Computed values

We ran optB88-vdW//rev-vdW-DF2 on the (310) surface of CoSi [P213] (outer planes as cut: Si/Co/Co/Si at depths of 0.0/0.1/0.2/0.3 Å) (remark: not checked against measurements) and found that its work function is 4.95 eV. Measurements on CoSi (P213) find a work function of 4.87 eV (polycrystal).

When the TiN (335) surface [Fm-3m] (off-axis (111) (N termination), non-reconstructed, step termination of second-lowest PBEsol energy at midpoint μ, min. coordination 3 at Ti, nitrogen deficiency of 1.3 atoms/period after accounting for bulk and terraces) is calculated with DFT-PBEsol (remark: not checked against measurements), the work function is 4.44 eV. In experiments on TiN (Fm-3m), the work function is 3.75 eV.

When the (101) surface of TiSi [Pnma] (outer planes as cut: Ti/Ti/TiSi/Si at depths of 0.0/0.4/1.4/1.8 Å, axes: 6.5 × 3.6 × 5.0 Å) is calculated with r²SCAN+rVV10//rev-vdW-DF2 (remark: not checked against measurements), the work function is 3.62 eV.

When the ZrSi₂ (110) surface [Cmcm] (outer planes as cut: Si/Zr/Zr/Si at depths of 0.0/0.5/1.3/1.8 Å, axes: 3.7 × 14.8 × 3.7 Å) is calculated with r²SCAN+rVV10//rev-vdW-DF2 (remark: not checked against measurements), the work function is 4.31 eV. In the lab, ZrSi2 (Cmcm) shows a work function of 3.9 eV (approximate mid-value of reported values).

When the (5 4 -1)-oriented surface of W [Im-3m] (miscut from (110), without reconstruction) is calculated with LDA on rescaled PBEsol geometries (remark: not checked against measurements), the work function is 4.88 eV.

We ran RPBE//rev-vdW-DF2 on the (110) surface of CuAl2 [I4/mcm] (outer planes as cut: Cu2/Al/Al2/Al at depths of 0.0/0.8/2.1/3.5 Å, axes: 6.0 × 6.0 × 4.9 Å) (remark: not checked against measurements) and found that its work function is 4.32 eV.

When the Rh₂Si (012) surface [Pnma] (outer planes as cut: Rh/Rh/Rh/Rh at depths of 0.0/0.1/0.7/0.8 Å, axes: 5.5 × 3.9 × 7.4 Å) is calculated with rev-vdW-DF2 (remark: not checked against measurements), the work function is 4.90 eV.

We ran RPBE on Pt-alloyed Ta(110), with a top-layer Pt fraction of 0.25 (remark: the added element's arrangement is assumed) and found that its work function is 4.29 eV.

We ran rev-vdW-DF2 on the (110) surface of CuAl [C2/m] (outer planes as cut: Al/Cu/Cu/Cu at depths of 0.0/0.2/0.6/1.0 Å, axes: 12.1 × 4.1 × 6.9 Å) (remark: not checked against measurements) and found that its work function is 4.58 eV.

When the IrSi (101) surface [Pnma] (outer planes as cut: Si/Ir2/Ir2/Si at depths of 0.0/0.2/1.9/2.1 Å, axes: 5.6 × 3.3 × 6.3 Å) is calculated with rev-vdW-DF2 (remark: not checked against measurements), the work function is 5.10 eV. Experimentally, IrSi (Pnma) has a work function of 5.08 eV (photoemission in UHV).

We ran r²SCAN+rVV10//rev-vdW-DF2 on the (11-21) surface of Ni2Al3 [P-3m1] (outer planes as cut: Al/Ni/Al/Ni at depths of 0.0/0.4/0.7/0.9 Å, axes: 4.0 × 4.0 × 4.9 Å) (remark: not checked against measurements) and found that its work function is 4.57 eV.

When the NiSi₂ (100) surface [Fm-3m] (outer planes as cut: Ni/Si2/Ni/Si2 at depths of 0.0/1.4/2.7/4.1 Å) is calculated with r²SCAN+rVV10//rev-vdW-DF2 (remark: not checked against measurements), the work function is 4.29 eV. As measured, NiSi2 (Fm-3m) has a work function of 5.03 eV.